Compound & Symmetry & System & Functional & Result & lab value \\
\hline
CrFeB & No. 46 & - & r²SCAN & B–B nearest-neighbor distance 2.10 Å; nearest-neighbour Cr–B distance 2.17 Å; nearest-neighbour Fe–B distance 2.17 Å & - \\
Ti$_{3}$Mn$_{2}$ & No. 123 & - & r²SCAN & magnetic moment 0.29 μ_B/atom & - \\
Ta$_{4}$Ru$_{5}$In & No. 123 & - & r²SCAN & average atomic basin volume of tantalum from Bader analysis 13.3 Å3; average atomic basin volume of ruthenium from Bader analysis 18.0 Å3; average atomic basin volume of indium from Bader analysis 15.7 Å3 & - \\
Fe2IrPt6 & Fmmm & 193Ir Mössbauer spectrum & r²SCAN & Ir Mössbauer isomer shift with respect to iridium metal -0.13 mm/s & - \\
K$_{2}$NdErSe$_{4}$ & No. 10 & - & r2SCAN+rVV10 shifted to the HSE06 gap & n(589 nm, E ⊥ ab) 2.32; refractive index along the b axis at 589 nm 2.50; n (E ∥ a, λ = 589 nm) 2.51 & - \\
Cs$_{2}$K$_{3}$PuO$_{6}$ & No. 12 & - & r²SCAN & energy above the convex hull 29 meV atom⁻¹; E$_{coh}$ 4.08 eV/atom; crystallographic density D$_{x}$ 4.80 g cm⁻³; ΔH$_{f}$ (incl. SOC) -2.112 eV/atom & - \\
C$_{12}$H$_{22}$CoO$_{6}$ & No. 2 & - & r2SCAN+rVV10 & average atomic basin volume of cobalt from Bader analysis 8.9 Å3; average atomic basin volume of hydrogen from Bader analysis 6.2 Å3; average atomic basin volume of carbon from Bader analysis 9.4 Å3; average atomic basin volume of oxygen from Bader analysis 14.9 Å3 & - \\
C$_{8}$H$_{5}$Cl$_{2}$NO$_{2}$S$_{4}$ & No. 2 & - & r2SCAN+rVV10 & energy above the convex hull 315 meV atom⁻¹; E$_{coh}$ 4.61 eV/atom; crystallographic density D$_{x}$ 1.88 g cm⁻³ & - \\
Ir$_{2}$Ga & No. 12 & - & r²SCAN & bulk modulus K 279 GPa & - \\
germanium antimonide & No. 12 & - & r2SCAN+rVV10 & computed E$_{g}$^dir 0.43 eV; computed band gap with SOC 0.21 eV & - \\
Y4AuTe & Pnma & - & r²SCAN & density of electronic states at ε$_{F}$ 0.68 per eV per atom & - \\
InGeO$_{3}$ & No. 162 & - & r²SCAN & m$_{h}$ (∥ ab) 1.8 m₀; hole mass parallel to the c-axis 0.46 m₀ & - \\
Sr$_{2}$Ru$_{2}$P$_{2}$N & No. 12 & - & r²SCAN & density of electronic states at ε$_{F}$ 0.43 per eV per atom & - \\
RbIn5I6 & C2/m & - & r2SCAN+rVV10 & average atomic basin volume of rubidium from Bader analysis 29.4 Å3; average atomic basin volume of indium from Bader analysis 32.8 Å3; average atomic basin volume of iodine from Bader analysis 52.0 Å3 & - \\
C$_{8}$H$_{9}$NO$_{3}$ & No. 4 & - & r2SCAN+rVV10 & volume per atom 9.0 Å³ per atom & volume 9.57 Å³/atom (193 K, diffraction) \\
LuZn$_{2}$ & No. 74 & - & r²SCAN & single-crystal elastic constant C44 50.9 GPa; single-crystal elastic constant C55 67.0 GPa; single-crystal elastic constant C66 47.9 GPa & - \\
NaSnS$_{2}$ & No. 166 & - & r²SCAN & plasma frequency 3.06 eV; rms electron group velocity at E$_{F}$ 3.66 ×10⁵ m/s; ρλ 20.7 ×10⁻¹⁶ Ω m²; smallest principal plasma frequency 2.03 eV; maximum plasma energy ħω_p 3.46 eV; electrical resistivity times electron mean free path (ρ·λ) for transport along the best axis 16.6 ×10⁻¹⁶ Ω m² & - \\
CoPd5Cu6 & Immm & - & r²SCAN & principal EFG component V$_{zz}$ at the Co site -0.49 ×10²¹ V/m²; η$_{Q}$(Co) 0.27; Co quadrupolar coupling magnitude 4.99 MHz; frequency of the uppermost Co NQR line 1.06 MHz & - \\
KNpH$_{2}$F$_{8}$ & No. 2 & - & r2SCAN+rVV10 & magnetic moment 0.17 μ_B/atom & - \\
Ca$_{2}$YbRuO$_{6}$ & No. 14 & - & r²SCAN & O 2p orbital occupancy per atom 5.0; occupied O 2p band center relative to the valence band maximum -2.78 eV & - \\
MgGa$_{2}$ & No. 65 & - & r²SCAN & Ga 4s orbital occupancy per atom 1.3; E$_{F}$-referenced center of mass of the occupied Ga 4s partial DOS -5.77 eV; Ga 4p orbital occupancy per atom 2.3; E$_{F}$-referenced center of mass of the occupied Ga 4p partial DOS -3.70 eV & - \\
CoAsTe & P21/c & - & r²SCAN & volume per atom 18.4 Å³ per atom & - \\
CsBi3S5 & Pnma & - & r2SCAN shifted to the HSE06 gap+SOC & computed offset of the absorption onset above the band gap 0.10 eV; direct absorption onset at α = 10 μm⁻¹ 1.91 eV; absorption coefficient at 589 nm from direct transitions 16 per μm; theoretical maximum power conversion efficiency of a 0.5 μm thick solar cell from direct absorption 27.0 % & - \\
Y$_{2}$ScZrSb$_{4}$ & No. 10 & - & r2SCAN+rVV10 & Zr quadrupolar coupling magnitude 5.13 MHz; frequency of the uppermost Zr NQR line 1.52 MHz & - \\